rhombohedral perovskite LaCuO$_{3}$
functional: r²SCAN+U
volume: 12 Å³ per atom
measured: volume 11.54 Å³/atom (diffraction)

Ti$_{2}$WNi in Fm$\bar{3}$m
functional: PBEsol
theoretical density: 9.88 g/cm³
energy above the convex hull of competing phases: 69 meV/atom
DOS(E$_{F}$): 0.46 per eV per atom

MgAlSbTe (11$\bar{2}$0) surface in P3m1, sites: 1
functional: the study of adsorption in the RPA (on RPBE's orbitals and r²SCAN+rVV10's structures)
ΔE_H* (RPA): 0.53 eV

Ti$_{3}$CN$_{2}$ in I4/mmm
functional: r²SCAN
theoretical density: 5.25 g/cm³
energy above the convex hull of competing phases: 6 meV/atom
cohesive energy: 6.86 eV atom⁻¹
DOS(E$_{F}$): 0.34 per eV per atom

In$_{4}$GaAs$_{5}$ in I$\bar{4}$
functional: r²SCAN+rVV10
enthalpy of formation: -0.4 eV atom⁻¹

HgCd$_{4}$S$_{5}$ in R3m
functional: HSE06+D3
computed band gap E$_{g}$: 1.6 eV

spinel Y$_{2}$CdS$_{4}$ in Fd$\bar{3}$m
functional: an optimally tuned hybrid with spin-orbit coupling
computed band gap E$_{g}$: 2.7 eV

Ta$_{4}$CoSe$_{2}$ in I4/mmm
functional: r²SCAN+rVV10
theoretical density: 12.52 g/cm³
cohesive energy: 6.59 eV atom⁻¹
DOS(E$_{F}$): 0.679 per eV per atom

MgCuP in F$\bar{4}$3m
functional: HSE06
computed band gap E$_{g}$: 1.6 eV

ErNi4P2 in No. 136, (221) face, spin polarization neglected
functional: r²SCAN
surface formation energy: 1.7 J/m²

Cs$_{2}$SnI$_{6}$ (cesium tin(IV) iodide) in Fm$\bar{3}$m
functional: r²SCAN+rVV10
net magnetization: 0.0 μB/atom

GeAs (germanium arsenide) in C2/c
functional: HSE06
computed smallest direct gap: 1.87 eV
measured: GeAs (monoclinic layered, C2/m): band gap 0.8 eV (single crystal, 77 K, scanning tunnelling spectroscopy)

Na$_{2}$Ba$_{3}$O$_{4}$ in P$\bar{3}$m1
functional: r²SCAN+rVV10
enthalpy of formation: -2.3 eV atom⁻¹

chalcopyrite CdSiAs2 in I-42d
functional: derived from a search for surface states (r²SCAN)
remark: may differ on a face or cut of like energy
fraction of the bulk semilocal band gap retained at the surface: 78 %

YGe in Pnma
functional: r²SCAN
enthalpy of formation: -1.0 eV atom⁻¹

CuBe4CoO6 in P63/mmc
functional: r²SCAN+U
net magnetization: 0.0 μB/atom

GdAsO$_{3}$ in Pnma
functional: HSE06
computed smallest direct gap: 4.29 eV

Hf$_{5}$ZrN$_{4}$ (120) surface in Pmmm
functional: r²SCAN
work function: 3.0 eV

perovskite gadolinium orthogallate, hydrogen at an interstitial site (H$_\text{i}$)
functional: r²SCAN
E$_{b}$ of one added H atom: -3.11 eV
effective volume of one added hydrogen atom: 3.0 Å^3
net spin moment change of the simulation cell after inserting one hydrogen atom: 1 μB

Fe$_{3}$ZnC (0001) surface in R$\bar{3}$m
functional: r²SCAN
surface formation energy: 2.4 J/m²

BAs (boron arsenide) in P6$_{3}$mc
functional: HSE06
computed smallest direct gap: 3.28 eV
computed E$_{gap}$ with SO coupling: 1.83 eV
measured: BAs (F-43m): smallest direct gap 4.12 eV (298 K, ellipsometry), band gap 1.8 eV (approximate value)

Fe$_{5}$Zn$_{3}$Sb in I4/m
functional: a learned potential, on slabs that it relaxed and DFT didn't
weighted surface energy ⟨γ⟩ from the Wulff construction (slabs optimised with an ML potential, not with DFT): 0.96 J/m²
Wulff area fraction of the main facet family from slabs relaxed with a machine-learning potential but not with DFT: 68 %
Wulff shape flatness (MLIP-relaxed slabs, no DFT relaxation): 1
elongation of the equilibrium crystal shape from slabs relaxed with a machine-learned potential rather than DFT: 1.63
equilibrium morphology sphericity (slabs optimised by ML potential, not by DFT): 0.86

Li$_{7}$Zn$_{2}$P (0001) surface in R3m
functional: PBEsol
surface formation energy: 0.5 J/m²

SrSi$_{7}$N$_{10}$ in Pc
functional: r²SCAN
theoretical density: 3.32 g/cm³
energy above the convex hull of competing phases: 16 meV/atom
cohesive energy: 5.89 eV atom⁻¹